DFT results

formula; symmetry; theory; theoretical energy band gap [eV]; observed
cubic cesium hafnium iodide Cs₂HfI₆; Fm3̄m; DD-r2SCANH with spin-orbit coupling; 3.71; -
hexagonal Ba₄Cl₆O; P6₃mc; r2SCAN+rVV10; 5.07; -
KNaCd2H6; R32; hybrid DFT (HSE06); 0.00; -
double perovskite CoIrLa₂O₆; -; r2SCAN+U; 0.20; band gap = 0.26 eV (thermal activation of resistivity)
monoclinic VZn₆ intermetallic; C2/m; DFT (r2SCAN); 0.00; -
cubic FrCs₂Bi intermetallic; Fm3̄m; hybrid DFT (HSE06); 0.69; -
SrReO2F2; Pc; DFT (r2SCAN); 1.03; -
CsLiAu2S2; Cccm; DFT (PBEsol); 1.62; -